Calculated properties

According to DFT-r2SCAN, Hf₄GaAlN₂ (P6̄m2) has an a of 3.186 Å and a lattice parameter c of 14.03 Å.
At the DFT-PBEsol level, Ca₂Au₂PSb (P3m1) shows an a of 4.448 Å, a lattice parameter c of 7.827 Å, a calculated density of 7.762 g/cm^3, a mean nearest-neighbor separation of 2.762 Å and a shortest interatomic contact of 2.578 Å.
At the DFT-r2SCAN level, Zr substituting for Ti in LaTi2Zn9 (R-3m) (25% Zr) shows an a of 5.217 Å, a lattice parameter c of 25.12 Å, an average distance from the dopant site to its 15 nearest neighbors of 3.041 Å and a lattice volume change on a per-atom basis of 1.413 %.
At the DFT-r2SCAN level, WPO5 (C2/c) shows an a of 7.127 Å, a lattice parameter b of 7.841 Å and a lattice parameter c of 7.274 Å.
According to DFT-PBEsol, an antimony substitutional on vanadium (Sb_V) in orthorhombic vanadium pentoxide (Pmmn) (substitution level 1/8) has an a of 3.575 Å, a lattice parameter b of 11.62 Å, a lattice parameter c of 4.336 Å, an average distance from the dopant site to its 5 nearest neighbors of 1.950 Å and a lattice volume change on a per-atom basis of 1.269 %.
According to DFT-PBEsol, a cadmium substitutional on indium (Cd_In) in MnRh₂In (P4/mmm) (-1% biaxial strain in the (001) plane, 1/8 doping) has an a of 3.059 Å, a lattice parameter c of 6.273 Å, an average distance from the dopant site to its 14 nearest neighbors of 2.898 Å and a lattice volume change on a per-atom basis of 0.039 %.
According to DFT-r2SCAN, a manganese substitutional on cobalt (Mn_Co) (site 2 of 4) in Co₄PtNi₃ (R3m) (25% Mn doping) has an a of 2.591 Å, a lattice parameter c of 48.87 Å, an average distance from the dopant site to its 12 nearest neighbors of 2.562 Å and a lattice volume change on a per-atom basis of 3.280 %.
At the DFT-r2SCAN level, Pd7Cu (Fm-3m) shows an a of 7.752 Å.
At the DFT-r2SCAN level, Zr₂TaGe₆ (C222) shows an a of 5.069 Å, a lattice parameter b of 8.818 Å, a lattice parameter c of 6.970 Å, a calculated density of 8.519 g/cm^3, a mean nearest-neighbor separation of 2.717 Å and a shortest interatomic contact of 2.706 Å.
At the DFT-PBEsol level, body-centered cubic lithium shows an a of 3.446 Å, a calculated density of 0.563 g/cm^3, a mean nearest-neighbor separation of 2.984 Å and an average distance from Li to its 8 nearest neighbors of 2.984 Å. In the lab, it shows a = 3.509 Å (bcc, 293 K) and a density of 0.53 g/cm³ (bcc, 298 K).
According to DFT-PBEsol, La₂Co (R3̄m) has an a of 4.049 Å, a lattice parameter c of 17.47 Å, a calculated density of 6.765 g/cm^3, a mean nearest-neighbor separation of 2.734 Å and an average distance from Co to its 6 nearest neighbors of 2.734 Å.
According to DFT-HSE06, CsAu₂P (Cmcm) has an a of 4.585 Å, a lattice parameter b of 14.79 Å, a lattice parameter c of 7.648 Å, a calculated density of 7.148 g/cm^3, a mean nearest-neighbor separation of 2.700 Å and a shortest interatomic contact of 2.357 Å.
At the DFT-r2SCAN level, In3AlN2P2 (P3m1) shows an a of 3.764 Å and a lattice parameter c of 12.39 Å.
At the DFT-PBEsol level, Au₃Sn₂Bi (P2₁/m) shows an a of 7.523 Å, a lattice parameter b of 4.215 Å, a lattice parameter c of 9.162 Å, a calculated density of 12.34 g/cm^3, a mean nearest-neighbor separation of 2.833 Å and a ∠(a, c) of the conventional cell of 106.1 °.
According to DFT-r2SCAN, wolframite-type gallium tantalate has an a of 4.594 Å, a lattice parameter b of 5.575 Å and a lattice parameter c of 4.966 Å. As measured, it has a = 4.594, b = 5.572, c = 4.968 Å (powder XRD, on the paper's own axes).
According to r²SCAN+D3(BJ), TaSn₄Se₁₀ (P3̄m1) has an a of 3.760 Å and a lattice parameter c of 31.18 Å.
According to DFT-r2SCAN, MgRu₂Ge₂ (I4/mmm) has an a of 4.215 Å, a lattice parameter c of 9.537 Å, a calculated density of 7.285 g/cm^3, a mean nearest-neighbor separation of 2.562 Å and a shortest interatomic contact of 2.407 Å.
At the DFT-r2SCAN level, chalcopyrite cadmium tin phosphide (I4̄2d) shows an a of 5.933 Å, a lattice parameter c of 11.60 Å, a calculated density of 4.769 g/cm^3, a mean nearest-neighbor separation of 2.536 Å and an average distance from Sn to its 4 nearest neighbors of 2.522 Å. Measurements on it find a = 5.901, c = 11.514 Å (chalcopyrite, 298 K) and a density of 4.86 g/cm³ (chalcopyrite, from lattice constants).
At the DFT-r2SCAN level, a tin substitutional on gallium (Sn_Ga) in MgGa (P1̄) (substitution level 1/16) shows an a of 5.479 Å, a lattice parameter b of 8.004 Å, a lattice parameter c of 7.996 Å, an average distance from the dopant site to its 10 nearest neighbors of 2.977 Å and a lattice volume change on a per-atom basis of 1.924 %.
According to DFT-PBEsol, lead telluride (Cmcm) has an a of 4.467 Å, a lattice parameter b of 7.712 Å and a lattice parameter c of 7.831 Å.
At the DFT-r2SCAN level, an iridium substitutional on cobalt (Ir_Co) in VCoPtPd (I4̄m2) (substitution level 1/8) (remark: doubtful) shows an a of 3.819 Å, a lattice parameter c of 7.575 Å, an average distance from the dopant site to its 12 nearest neighbors of 2.706 Å and a lattice volume change on a per-atom basis of 0.641 %.
According to DFT-r2SCAN, Zr₅Sb₃Se (P6₃/mcm) has an a of 8.550 Å and a lattice parameter c of 6.125 Å.
According to HSE06+D3, Sb₂S₂Te (R3̄m) has an a of 3.999 Å, a lattice parameter c of 29.30 Å, a calculated density of 5.343 g/cm^3, a mean nearest-neighbor separation of 2.755 Å and an average spacing between neighboring layers of 9.767 Å.
According to DFT-r2SCAN, a gold substitutional on cadmium (Au_Cd) (next to 4 Se) in Cd₃Zn₂Se₂Te₃ (Cm) (substitution level 1/9) has an a of 7.585 Å, a lattice parameter b of 4.378 Å, a lattice parameter c of 18.05 Å, an average distance from the dopant site to its 4 nearest neighbors of 2.608 Å and a lattice volume change on a per-atom basis of -0.965 %.